First-principles data

formula; space group; case; expt.; functional; remark; result
CO2; P42/mnm; at 0.5 gigapascals; -; PBEsol+D3(BJ); -; mean electron mass 0.75 m_e
Hf3PtS2Se6; P2/m; -; -; r2SCAN50; -; calculated smallest direct gap 3.151 eV
Hf3In2Ta3; I4mm; -; -; MACE-MPA-0 (machine-learned potential); -; energy of formation -0.1 eV/atom
AgNi2Sb; P4/mmm; -; -; PET-OMat-S (machine-learned potential); -; bulk modulus 124 GPa
HfO3; Cmcm; +1% biaxial strain in the (010) plane; -; r2SCAN+D3(BJ); -; "longest distance from O to its first shell of neighbours 2.185 Å; strain normal to the (010) plane -0.844 %"
ScTiCu; P-62m; -; -; r2SCAN; -; "density 4.866 g/cm³; mean distance to the nearest neighbour 2.574 Å; lattice constant a 6.498 Å; lattice constant c 4.378 Å; mean distance from the Cu site to its first shell of neighbours 2.618 Å"
La3Y2LuO9; P3m1; -2.25% biaxial strain in the (10-10) plane, other dimensions held; -; r2SCAN; doubtful; hole mass (harmonic mean over directions) 3.914 m_e
MgPb3S4; P4/mmm; (001) in-plane biaxial strain of +2%; -; r2SCAN; -; volume 26 Å³/atom
Se8VZr3; R-3m; -; -; HSE06; -; "density of states within about 0.4 eV of the Fermi level 0.276 states/eV per atom; spin polarisation near the Fermi level 37.15 %; largest spin moment on one atom 1.837 μB"
AgCoRhF6; P312; -; -; PBEsol; -; energy of formation -1.4 eV/atom
ordered BaZr0.5Ti0.5N2; P4mm; -; -; r2SCAN; -; mean electron mass 0.33 m_e
RuCuAl4; P4/mmm; +0.75% biaxial strain in the (001) plane; -; MACE-MPA-0 (machine-learned potential); -; "energy relative to the unstrained cell 0.582 meV/atom; mean in-plane stress, positive in tension 0.755 GPa"
C7H8S; P21; at 4 GPa; -; r2SCAN+rVV10; doubtful; mean electron mass 1.11 m_e
B2AsSb; R3m; -; -; HSE06; -; calculated band gap 1.2 eV
AgPt4Y; F-43m; -; -; PET-OMat-S (machine-learned potential); -; "longitudinal speed of sound in a polycrystal 4.066 km/s; transverse speed of sound in a polycrystal 2.082 km/s; elastic Debye temperature 264.5 K"
PbSnTe2; P4/mmm; (001) in-plane biaxial strain of -1.5%; -; r2SCAN; doubtful: the gap is so narrow that the bands may be crossed or inverted; calculated smallest direct gap 0.097 eV
InPd2Zr; P4/mmm; -; -; v2-sregTM; -; "density of states within about 0.2 eV of the Fermi level 0.597 states/eV per atom; mean Fermi velocity 3.719 10⁵ m/s"
Br4KSb; C2/m; -; -; PBEsol+D3; -; energy of formation -1.4 eV/atom
Ni3Te2; Cmcm; -; -; AM05; -; calculated band gap 0.0 eV
BGaN2; P-6m2; -; -; rev-vdW-DF2; -; lowest optical phonon at the zone centre (negative if imaginary) -189.7 cm⁻¹
TaNb2MoS8; P-6m2; +3% uniaxial strain along [1-100]; -; rev-vdW-DF2; -; "density of states within about 0.4 eV of the Fermi level 0.536 states/eV per atom; energy relative to the unstrained cell 8.470 meV/atom; uniaxial stress, positive in tension 4.776 GPa"
ordered In0.125Ga0.625Al0.25As; C2; -; -; r2SCAN; -; hole mass (harmonic mean over directions) 0.156 m_e
AgNbWO6; P-421m; -; -; PBEsol; -; energy of formation -2.0 eV/atom
CoGeIrMn; F-43m; -; -; MS0; -; volume 13 Å³/atom
NRu2; I41/amd; -; -; PBEsol+SOC; -; calculated band gap 0.0 eV
GeMgN2; R-3m; -0.5% strain applied along the [1-100] axis; -; r2SCAN; -; "energy relative to the unstrained cell 0.314 meV/atom; uniaxial stress, positive in tension -2.152 GPa"
NbO4Rb3; I-42m; (100) in-plane biaxial strain of +4.5%; -; HSE06; -; "calculated smallest direct gap 4.576 eV; energy relative to the unstrained cell 10.53 meV/atom; mean in-plane stress, positive in tension 1.540 GPa"
C3Hf2OZr2; R-3m; at 5 gigapascals; -; MACE-MPA-0 (machine-learned potential); -; volume 12 Å³/atom
Cd3SSe5Zn3; P3m1; -; -; PBEsol; -; elastic Debye temperature 219.0 K
LuGa2Al2; I4/mmm; +1% biaxial strain in the (001) plane; -; r2SCAN; doubtful; energy relative to the unstrained cell 1.562 meV/atom
ordered Hg0.5Zn0.5Se0.25Te0.75; P3m1; -; -; PBE0; -; calculated band gap 1.0 eV
RhSb2; P21/c; +1.2% strain applied along the [100] axis; unstrained RhSb2 (P21/c): volume 21.58 Å³/atom (diffraction); r2SCAN; -; volume 22 Å³/atom